Computed values

compound  symmetry  system  expt.  functional  result
rock-salt rubidium bromide  -  under 1.5 GPa  RbBr (Fm-3m) at ambient pressure: density 3.35 g/cm³ (single crystal, 300 K); RbBr (rock-salt, Fm-3m) at ambient pressure: a = 6.85 Å (298 K)  PBEsol  lattice parameter a 6.654 Å; mass per unit volume 3.729 g/cc; average nearest-neighbor distance ⟨d_NN⟩ 3.327 Å; shortest Br–neighbor distance in the first coordination shell 3.327 Å; longest Br bond length in the first coordination shell 3.327 Å; relative volume variation -8.251 %
BaMg2Sb2  P-3m1  under 4.5 GPa  BaMg2Sb2 (Al2CaSi2 type, P-3m1) at ambient pressure: density 4.47 g/cm³ (X-ray density); BaMg2Sb2 (P-3m1) at ambient pressure: a = 4.768, c = 8.129 Å (polycrystal, powder X-ray diffraction)  PBEsol  lattice parameter a 4.625 Å; c 7.783 Å; mass per unit volume 4.947 g/cc; average nearest-neighbor distance ⟨d_NN⟩ 2.921 Å; shortest Ba–neighbor distance in the first coordination shell 3.356 Å; longest Ba bond length in the first coordination shell 3.356 Å